DFT results

Task: estimate the r2SCAN result for Sc2NiGa in P4/mmm.
Answer: volume 17 Å³ per atom

Task: estimate the HSE06 result for CoSnO3 in R-3 (-3% uniaxial strain along [0001]).
Answer: volume 11 Å³ per atom

Task: estimate the SCAN+rVV10 result for RuPt in P4/mmm.
Answer: volume 14 Å³ per atom

Task: estimate the PBEsol result for RhCu3Al4 in P4/mmm.
Answer: volume 13 Å³ per atom

Task: estimate the PBEsol result for PbAl2SnO6 in Amm2.
Answer: volume 11 Å³ per atom

As measured, unstrained La4Ti3O12 (R-3) has a volume of 12.33 Å³/atom (diffraction).
Q: What does PET-OMat-S (machine-learned potential) give for La4Ti3O12 in R-3 ((0001) plane strained biaxially by -0.8%)?
A: The volume is 12 Å³ per atom.

Task: estimate the PET-OMAD-S (machine-learned potential) result for Ga3Al3P4As2 in P3m1.
Answer: volume 21 Å³ per atom

Task: estimate the PET-OMAD-S (machine-learned potential) result for Ca2MgNi4Al3 in P-4m2 (uniaxial strain ∥ [001]: +0.8%).
Answer: volume 17 Å³ per atom

Task: estimate the LDA result for CsPdC2N2Br in I4/mmm (P = 2 GPa).
Answer: volume 22 Å³ per atom

Q: What does GFN1-xTB (tight binding) give for Ga2Al2NP3 in P3m1?
A: The volume is 20 Å³ per atom.

Q: What does HSE06 give for Ba2ZnSeO6 in Fm-3m?
A: The volume is 13 Å³ per atom.

Q: What does SevenNet-0 (machine-learned potential) give for ordered In0.5Al0.5Te in R-3m?
A: The volume is 29 Å³ per atom.

Experiment gives PdCu (Pm-3m) at ambient pressure a volume of 13.34 Å³/atom (diffraction).
Q: What does PET-OMat-S (machine-learned potential) give for PdCu in R-3m (P = 3 GPa)?
A: The volume is 13 Å³ per atom.

Q: What does vdW-DF2 give for Rb2KNbO4 in I-42m?
A: The volume is 25 Å³ per atom.

Q: What does PET-OMat-S (machine-learned potential) give for Ni2NbGe2 in I4/mmm?
A: The volume is 14 Å³ per atom.

Q: What does PBEsol give for Rh6Al5Ga3 in Pm?
A: The volume is 15 Å³ per atom.